Computed values

We ran PBEsol on orthorhombic NiCo₃Ir in Imm2 (+1% biaxial strain in the (010) plane) and found that its a is 2.579 angstrom, its lattice constant b is 3.465 angstrom, its c-axis length is 12.60 angstrom, its density is 12.62 g/cm3, its average nearest-neighbor distance ⟨d_NN⟩ is 2.438 angstrom and its shortest Ni–X distance (X in the first shell) is 2.394 angstrom.

We ran PBEsol on monoclinic KH₂PO₃Te in Cm and found that its volume is 16.3 Å³/atom.

We ran PBEsol on monoclinic AlNiPt₂Co₂ in C2/m and found that its a is 8.240 angstrom, its lattice constant b is 3.690 angstrom, its c-axis length is 5.216 angstrom, its density is 13.17 g/cm3, its average nearest-neighbor distance ⟨d_NN⟩ is 2.550 angstrom and its angle β between the conventional lattice vectors a and c is 109.2 deg.

We ran MS-B86bl on rhombohedral CuYO₃ in R3̄c and found that its DOS within ~0.2 eV of E_F is 0.241 states/eV per atom.

When tetragonal Ni₃Fe₄ in I4/mmm (-3.6% uniaxial strain along [001], other dimensions held) is calculated with r2SCAN, the net spin moment is 1.86 μB per atom.

When rhombohedral WTa₃B₃ in R3m is calculated with r2SCAN, the a is 3.216 angstrom, the c-axis length is 30.23 angstrom, the density is 13.96 g/cm3, the average nearest-neighbor distance ⟨d_NN⟩ is 2.231 angstrom, the shortest Ta–X distance (X in the first shell) is 2.227 angstrom and the longest center-to-vertex distance in the Ta coordination polyhedron is 2.291 angstrom.

When cubic Ir₄Fe₁₁Mn in Pm3̄m is calculated with r2SCAN, the a is 5.903 angstrom, the density is 11.61 g/cm3, the average nearest-neighbor distance ⟨d_NN⟩ is 2.543 angstrom, the shortest Ir–X distance (X in the first shell) is 2.529 angstrom and the longest center-to-vertex distance in the Ir coordination polyhedron is 2.565 angstrom.

We ran PET-OMAD-S (machine-learned potential) on trigonal ZnHgCd₄Te₆ in P3m1 (remark: without LO-TO splitting) and found that its highest-frequency Γ mode without LO–TO splitting is 180 1/cm.

When cubic Pd₃SmB in Pm3̄m is calculated with PBEsol, the density is 10.04 g/cm3, the average nearest-neighbor distance ⟨d_NN⟩ is 2.327 angstrom, the a is 4.299 angstrom and the average distance from the Pd site to its 2 nearest neighbors is 2.149 angstrom. In the lab, it shows a = 4.156 Å (diffraction).

We ran r2SCAN on Ru2O3 in Cmcm (on the lattice of Fe2O3) and found that its average nearest-neighbor distance ⟨d_NN⟩ is 2.055 angstrom and its average Ru-site bond length (first coordination sphere) is 2.150 angstrom.

When hexagonal RuY in P6₃/mmc is calculated with PET-OMAD-S (machine-learned potential), the formation energy per atom is -0.17 eV/atom.

When cubic neptunium monosulfide in Fm3̄m is calculated with r2SCAN, the volume is 22.0 Å³/atom.

When α-Ta2C in P-3m1 (-1.5% biaxial strain in the (10-10) plane) is calculated with HSE06, the DOS within ~0.2 eV of E_F is 0.191 states/eV per atom.

We ran r2SCAN on Al3AuO6 in P-1 (at 4 GPa) and found that its volume is 9.9 Å³/atom.

When tetragonal PtCo₂FeN in P4/mmm (at 12 GPa) is calculated with PBEsol, the DOS within ~0.2 eV of E_F is 0.860 states/eV per atom, the spin polarisation near the Fermi level is -49.96 %, the largest on-site spin moment is 2.493 μB, the magneto-crystalline anisotropy energy per atom (positive values indicate an easy axis) is -0.024 meV atom⁻¹, the magnetocrystalline anisotropy energy density (positive for an easy axis) is -0.368 MJ/m³ and the μ_orb of the most magnetic element is 0.033 μB.

We ran PET-MAD-S 1.6 (machine-learned potential) on hexagonal CuTa₆P₂ in P6̄2m and found that its volume is 15.8 Å³/atom.

When cubic NiCr₃ in Pm3̄n is calculated with PBEsol, the a is 4.442 angstrom, the density is 8.134 g/cm3 and the average nearest-neighbor distance ⟨d_NN⟩ is 2.287 angstrom.

When tetragonal Lu₂Sr₂O₅ in P4/mmm is calculated with r2SCAN (remark: doubtful), the reciprocal of the direction-averaged inverse hole effective mass is 1.605 m0.

We ran sX-LDA on rock-salt ZnO in Fm-3m (+1.5% uniaxial strain along [001]) and found that its calculated minimum direct band gap is 3.706 eV. In experiments on unstrained ZnO (P63mc), the band gap is 3.4 eV (0 K).

When ScPb2TaO6 in P21/c (at 6 GPa) is calculated with PET-OMAD-S (machine-learned potential), the volume is 12.8 Å³/atom.

When monoclinic SnMgAs₂ in Cm is calculated with HSE06, the calculated band gap is 0.00 eV.

We ran PBEsol on FeMn3Ni3 in R3m (+1.6% uniaxial strain along [0001]) and found that its DOS within ~0.2 eV of E_F is 1.539 states/eV per atom, its E_strained − E_unstrained is 3.769 meV atom⁻¹ and its uniaxial stress σ (positive in tension) is 7.115 GPa.

We ran PBEsol on monoclinic La₄Mg₄N₄SO₃ in Cm (+1.5% biaxial strain in the (001) plane) and found that its E_strained − E_unstrained is 2.000 meV atom⁻¹ and its direction-averaged in-plane stress σ_ip (positive for tension) is 1.277 GPa.

We ran PET-OMat-S (machine-learned potential) on tetragonal Cd₂Zr in I4₁/amd (remark: without LO-TO splitting) and found that its highest-frequency Γ mode without LO–TO splitting is 186 1/cm.

We ran LDA on In4HgTe3 in P2/c (remark: doubtful: it includes the strain energy of another functional's geometry) and found that its formation energy per atom is -0.23 eV/atom.

When rhombohedral ZnCuPdLa in R3m (-1.5% biaxial strain in the (0001) plane) is calculated with mBEEF, the DOS within ~0.2 eV of E_F is 0.575 states/eV per atom and the mean Fermi velocity ⟨v_F⟩ is 5.240 10⁵ m/s.

When Rb2K2AuBr2Cl in P2/m (+1.2% biaxial strain in the (001) plane) is calculated with r2SCAN, the volume is 38.2 Å³/atom.

We ran PBEsol on orthorhombic NbAl₂B₄ in Immm and found that its DOS within ~0.2 eV of E_F is 0.232 states/eV per atom.

We ran r²SCAN+rVV10 on tetragonal Li₂GeCl₄ in I4/mmm and found that its formation energy per atom is -1.35 eV/atom.

We ran MACE-MPA-0 (machine-learned potential) on BaPb3O4 in Cmmm and found that its VRH shear modulus G is 31.96 GPa, its Hill-averaged Young's modulus is 85.09 GPa, its Poisson's ratio (Hill) is 0.331, its longitudinal sound velocity v_l (polycrystalline) is 3.777 km/s, its polycrystalline shear wave velocity is 1.898 km/s and its elastic Debye temperature θ_D is 236.4 K.

When tetragonal AlNaTe₂ in I4̄2d is calculated with PBEsol+D3(BJ) (remark: doubtful: it relaxed to a cell whose proportions differ from the given one's by over 8%), the volume is 30.3 Å³/atom.

We ran r²SCAN+D3(BJ) on orthorhombic InAgS in Ima2 and found that its DOS within ~0.4 eV of E_F is 0.247 states/eV per atom.